| Compound | Space group | Case | Theory | Remark | Result | lab value |
|---|---|---|---|---|---|---|
| Pt5Ni | P4/mmm | ferromagnetic (100) planes stacked antiferromagnetically | LDA | - | density of states within about 0.4 eV of the Fermi energy 1.572 states/eV per atom; spin polarization around the Fermi energy -3.46 %; largest local spin magnetic moment μ_spin 0.193 μB | - |
| Sc4AgNi2Li | R-3m | - | r²SCAN | - | calculated Eg 0.00 eV | - |
| LuZn2SbO6 | R3 | - | GGA-PBEsol | - | formation enthalpy -2.05 eV atom⁻¹ | - |
| KHgTlCl6 | P312 | - | BLYP | - | average electron effective mass 0.70 m_0 | - |
| CoNiSn2 | P2_1/m | - | PET-OMat-S (machine-learned potential) | - | formation enthalpy 0.04 eV atom⁻¹ | - |
| TaMo3Rh2Co2 | Fmm2 | - | rMS-RPBEl | - | density of states within about 0.2 eV of the Fermi energy 0.714 states/eV per atom | - |
| Pt8Sn | I4/mmm | +1.6% biaxial strain parallel to (110), zero out-of-plane strain | r²SCAN | doubtful | elastic strain energy 12.69 meV atom⁻¹ | - |
| TeSe2 | P4_12_12 | - | HSE06 | - | onset energy of strong light absorption (abs. coeff. 10/μm) 1.698 eV; reflectivity R(λ = 589 nm) 43.75 %; refractive index at 589 nm 4.463; imaginary refractive index (589 nm) 1.376; refractive index at 193 nm 0.984; imaginary refractive index (193 nm) 1.510 | - |
| Cd2Zn2Se3Te | C2 | -1% biaxial strain in the (001) plane | HSE06 | - | calculated Eg 1.76 eV | - |
| Pd2CuSn | P4/mmm | - | MACE-MPA-0 (machine-learned potential) | without LO-TO splitting | ω_max(Γ) 183 cm-1 | - |
| Ta2Nb2GeP7 | P1 | - | PET-OMat-S (machine-learned potential) | - | volume 16.5 Å^3/atom | - |
| ordered W0.75Mo0.25N | Fmm2 | - | GGA-PBEsol | - | volume 10.0 Å^3/atom | - |
| Hf3SSeTe4 | P3m1 | external pressure of 6 GPa | r²SCAN | - | density of states within about 0.2 eV of the Fermi energy 0.213 states/eV per atom | - |
| trippkeite copper(II) metaarsenite | - | ε_biax = -1.5% in the (110) plane | rev-vdW-DF2 | - | magnetic moment 0.14 μB/atom | unstrained CuAs2O4 (tetragonal trippkeite (schafarzikite type), P42/mbc): saturation moment per atom 0.15 μB (1.85 K, SQUID magnetization) |
| Ta2Cr2AlC3 | P6_3/mmc | ε_biax = -1% in the (0001) plane | r²SCAN | - | magnetic moment 0.37 μB/atom | - |
| Fe3CoNi8 | C2/m | - | GGA-PBEsol | - | volume 10.6 Å^3/atom | - |